First-principles data

Compound  Symmetry  System  Theory  Remark  Result  experiment
ordered NiGe0.5Si1.5  R3m  -  r2SCAN  -  density 5.59 g/cm³; energy above competing phases 69 meV/atom; cohesive energy 4.80 eV/atom; states at Fermi level 0.28 per eV per atom  -
FeUAs(210) slab  Pnma  -  RPBE  -  adsorption energy of N by RPBE -0.99 eV  -
Au2Ti4SiC2  P63/mmc  -  r2SCAN  -  bulk modulus 164 GPa  -
rock-salt PrO  -  -  r2SCAN  -  volume 16.4 Å³/atom  -
Pd15Se2  Cmmm  -  r2SCAN  -  energy of formation -0.08 eV/atom  -
wurtzstannite ZnCu2SiSe4  -  -  r2SCAN  -  energy of formation -0.49 eV/atom  -
SnIr2TaZrSb  P-4m2  -  r2SCAN  -  energy of formation -0.85 eV/atom  -
GaTa5Si3(121) slab  Pnma  -  r2SCAN  -  work function 4.43 eV  -
Hf3As3Te(100) slab  I-43m  -  RPBE  -  adsorption energy of H by RPBE 0.30 eV; adsorption energy of OH by RPBE -0.77 eV; adsorption energy of H less that of OH by RPBE 1.07 eV  -
Al2Ca2O5  Pbam  -  r2SCAN  -  energy of formation -3.24 eV/atom  Al2Ca2O5 (phase not stated): formation enthalpy -707 kcal/mol (298 K)
MnAl2  C2/c  -  r2SCAN  -  computed band gap 0.00 eV  -
GaCo4Fe2Ti3Ge2  P3m1  neutral vacant Fe site (Va_Fe), in the iron-rich limit  r2SCAN  -  defect formation energy 0.03 eV  -
WTa35N18(1-20) slab  P1  -  r2SCAN  -  surface energy 3.01 J/m2  -
ZnHg3TeS3  R3m  -  r2SCAN  -  net moment 0.00 μB/atom  -
Zn4Pd7Hf4  P-43m  -  r2SCAN  -  density 11.43 g/cm³; energy above competing phases 81 meV/atom; cohesive energy 4.60 eV/atom; states at Fermi level 0.59 per eV per atom  -
ordered In0.3Al0.7Sb(110) slab  Cm  -  r2SCAN+rVV10  -  surface energy 0.62 J/m2  -
Gd2LiSiB3O10  P21  -  an estimate of Ce³⁺'s light (r2SCAN+U ΔSCF and a learned potential's force constants, scaled to measurement)  -  estimated energy of Ce³⁺'s 5d-4f emission 3.24 eV  -
ZrBeN2  Cm  -  r2SCAN  -  density 4.85 g/cm³; cohesive energy 6.16 eV/atom  -
BaHgTe2  Pca21  (001) surface  r2SCAN+rVV10  -  surface energy 0.41 J/m2  -
BiVWO7  P-1  -  r2SCAN+rVV10  -  density 7.29 g/cm³; energy above competing phases 39 meV/atom; cohesive energy 5.78 eV/atom  -
Ta2O5  C2/m  -  r2SCAN  -  volume 13.2 Å³/atom  Ta2O5 (Pmmm): volume 12.73 Å³/atom (diffraction)
Ta8Al8Nd3Sr13O48  F-43m  -  r2SCAN  4f moments left out  net moment 0.03 μB/atom  -
TaHfZn7O4N5  Cc  -  HSE06  -  energy of formation -1.07 eV/atom  -
BiAcO2Te(010) slab  Cmcm  -  r2SCAN+rVV10  -  surface energy 0.77 J/m2  -